r2SCAN meta-GGA gives hexagonal Ba₄SrAl₅Sn (P6̄m2) a principal component of the electric field gradient at the strontium site of -1.60 ×10²¹ V/m², an asymmetry parameter of the electric field gradient at Sr of 0.00, a Sr NQCC (absolute value) of 11.8 MHz and a position of the highest-frequency peak in the strontium NQR spectrum of 1.96 MHz.

r2SCAN shifted to the HSE06 gap gives monoclinic Ba₆Er₂Ga₄O₁₅ (P2/c) (remark: 4f levels left out) a direct-transition absorption onset at α = 1 × 10⁴ cm⁻¹ of 5.29 eV, a computed absorption onset relative to the band gap of 0.05 eV, a direct-transition absorption onset at α = 10 × 10⁴ cm⁻¹ of 6.34 eV, an optical absorption coefficient for vertical transitions at a wavelength of 589 nm of 0.00 per μm and an ideal solar conversion efficiency of a 0.5 micron thick PV cell without phonon-assisted absorption of 0.0 %.

r2SCAN meta-GGA predicts that hexagonal Zr₃Ti₃NiAs₂ (P6̄2m) has a slope of ln(magnetic moment) vs. ln(volume) of 12.9 and a hydrostatic bulk modulus of 140 GPa.

r2SCAN+rVV10 shifted to the HSE06 gap gives tetragonal RbPbIBr₂ (P4/mbm) a computed absorption onset relative to the band gap of 0.05 eV, a direct-transition absorption onset at α = 10 × 10⁴ cm⁻¹ of 2.97 eV, an optical absorption coefficient for vertical transitions at a wavelength of 589 nm of 0.00 per μm and an ideal solar conversion efficiency of a 0.5 micron thick PV cell without phonon-assisted absorption of 17.9 %.

r2SCAN+rVV10 predicts that monoclinic C₆H₆OS₄ (Cc) has a C46 of 2.2 GPa.

r2SCAN meta-GGA gives orthorhombic LaNi₄Al (Cmmm) an average Bader charge of La of 1.40 e, an average Bader charge of Ni of -0.75 e and an average Bader charge of Al of 1.59 e.

r2SCAN meta-GGA gives MgZn2-type YRe₂ a dNN(Re–Re) of 2.64 Å and an Y–Re nearest-neighbor distance of 3.14 Å.

r2SCAN+rVV10 predicts that Ba2ScPaS6 (P21/c) has an electron effective mass along the b axis of 18 m0, a mn* at 5° to the bc-plane normal of 21 m0 and an electron effective mass in a direction tilted 5 degrees from the c axis of 22 m0.

r2SCAN meta-GGA gives monoclinic K₂NaHgF₆ (P2₁/c) a potassium 3p occupation number per atom of 6.0, a DOS-weighted average of E − E_VBM over occupied K 3p states of -10.56 eV, a mercury 5d occupation number per atom of 9.5, a DOS-weighted average of E − E_VBM over occupied Hg 5d states of -5.14 eV, a fluorine 2p occupation number per atom of 5.7 and a DOS-weighted average of E − E_VBM over occupied F 2p states of -2.17 eV.

r2SCAN+rVV10 gives orthorhombic FrK₄I₅ (Immm) an electron effective mass for density of states calculations of 0.34 m0, an effective conduction band density of states (300 K) of 5e+18 cm⁻³, a CB1–CB2 separation of 0.74 eV, a mh* of 2.0 m0, a valence-band density-of-states effective mass of 5.0 m0 and a NV (300 K) of 2.8e+20 cm⁻³.

r2SCAN+U shifted to the HSE06 gap gives triclinic AgMnF₆ (P1̄) a long-wavelength index of refraction of 1.81, an optical dielectric constant of 3.28, an index of refraction at 589 nm of 1.89, an optical anisotropy Δn in the long-wavelength limit of 0.145, a birefringence at 589 nm of 0.168 and a direct-transition absorption onset at α = 1 × 10⁴ cm⁻¹ of 2.46 eV.

r2SCAN meta-GGA predicts that monoclinic CsCu₃MnSe₄ (P2₁/m) has a principal component of the electric field gradient at the cesium site of 2.50 ×10²¹ V/m², an asymmetry parameter of the electric field gradient at Cs of 0.26, a Cs NQCC (absolute value) of 0.208 MHz, a position of the highest-frequency peak in the cesium NQR spectrum of 0.044 MHz, a principal component of the electric field gradient at the manganese site of -2.20 ×10²¹ V/m² and an asymmetry parameter of the electric field gradient at Mn of 0.17.

r2SCAN meta-GGA gives orthorhombic SrAuZn₂Si (Imm2) a Sr 4d contribution to N(EF) in states per eV per Sr atom of 0.49, an Au 5d contribution to N(EF) in states per eV per Au atom of 0.074, a Zn 3d contribution to N(EF) in states per eV per Zn atom of 0.009 and a Si 3p contribution to N(EF) in states per eV per Si atom of 0.35.

r2SCAN+rVV10 predicts that orthorhombic BaAg₂AsSe₄ (I222) has a silver 4d occupation number per atom of 9.8, a band center ε_4d − EF of occupied Ag states of -4.27 eV, a barium 5p occupation number per atom of 6.0, a band center ε_5p − EF of occupied Ba states of -13.45 eV, an arsenic 4s occupation number per atom of 1.8 and a band center ε_4s − EF of occupied As states of -11.72 eV.

r2SCAN meta-GGA gives tetragonal Fe₂RhAu (P4/mmm) a Fe 3d contribution to N(EF) in states per eV per Fe atom of 0.77, a Rh 4d contribution to N(EF) in states per eV per Rh atom of 0.34 and an Au 5d contribution to N(EF) in states per eV per Au atom of 0.098.

r2SCAN+rVV10 gives monoclinic C₁₂H₁₀CdN₂O₈ (P2/c) a K0 of 25 GPa.

r2SCAN meta-GGA predicts that rhombohedral Hf₂BSe (R3̄m) has an Im ε_inter at ħω = 3 eV of 12 and an Im ε_inter at ħω = 5 eV of 9.4.

r2SCAN meta-GGA gives hexagonal Zr₄InC₂Se (P6̄m2) an Im ε_inter at ħω = 3 eV of 9.8 and an Im ε_inter at ħω = 5 eV of 10.

r2SCAN+rVV10 shifted to the HSE06 gap predicts that Ba2(CN2)BrCl (Cm) has a long-wavelength index of refraction of 1.79, an optical dielectric constant of 3.21, an index of refraction at 589 nm of 1.82, an optical anisotropy Δn in the long-wavelength limit of 0.220, a birefringence at 589 nm of 0.242 and an Abbe number Vd of 35.

r2SCAN meta-GGA predicts that MnRu3 (Imm2) has a principal component of the electric field gradient at the manganese site of 1.99 ×10²¹ V/m², an asymmetry parameter of the electric field gradient at Mn of 0.73, a Mn NQCC (absolute value) of 15.8 MHz and a position of the highest-frequency peak in the manganese NQR spectrum of 4.38 MHz.

r2SCAN meta-GGA predicts that tetragonal ordered W₀.₅Mo₀.₅B (I4̄m2) has a free-carrier plasma frequency of 5.61 eV, a √⟨v_F²⟩ of 6.40 ×10⁵ m/s, an electrical resistivity times electron MFP of 10.6 ×10⁻¹⁶ Ω m², a lowest plasma frequency ωp of 4.74 eV, a Drude plasma energy (maximum over directions) of 6.00 eV and a ρ × λ (best axis) of 9.33 ×10⁻¹⁶ Ω m².

r2SCAN meta-GGA predicts that cubic NiAu₇ (Fm3̄m) has a DOS(EF) (with SOC) of 0.38 per eV per atom.

r2SCAN meta-GGA predicts that monoclinic Ba₂Au₂Zn₃ (C2/m) has a R(450 nm) of 57 %, a R(550 nm) of 57 %, a R(633 nm) of 60 % and a R(650 nm) of 60 %.

r2SCAN+rVV10 predicts that tetragonal Cs₂CuAuBr₂Cl₄ (I4/mmm) has a mean atomic volume of 28.5 Å³ per atom.

r2SCAN+U predicts that monoclinic PbMoF₅ (C2/c) has a TCW of -25 K.

r2SCAN+rVV10 gives hexagonal RbSnAs (P6₃mc) a computed E_gap of 0.59 eV.

r2SCAN meta-GGA predicts that orthorhombic TaNi₃Pd₂ (Cmmm) has a C11 of 304 GPa, a C12 of 172 GPa, a C13 of 180 GPa, a C22 of 307 GPa, a C23 of 175 GPa and a C33 of 279 GPa.

r2SCAN meta-GGA predicts that orthorhombic BaZnSi (Pmmm) has a computed E_gap of 0.00 eV.

HSE06 hybrid DFT predicts that monoclinic C₁₀H₂₂Cl₄Cu₂N₂ (P2₁/c) has a computed direct gap Eg^dir of 4.53 eV and a computed band gap including spin-orbit coupling of 4.51 eV.

r2SCAN+rVV10 gives hexagonal Cs₆TaP₄ (P6₃mc) an E_form of -0.59 eV atom⁻¹.

r2SCAN meta-GGA gives orthorhombic Ta₂VB₄ (Immm) an E_form of -0.80 eV atom⁻¹.

In experiments on KAgF3 (Pnma), the volume is 16.09 Å³/atom (293 K, diffraction). r2SCAN meta-GGA gives orthorhombic KAgF₃ (Pnma) a mean atomic volume of 16.0 Å³ per atom.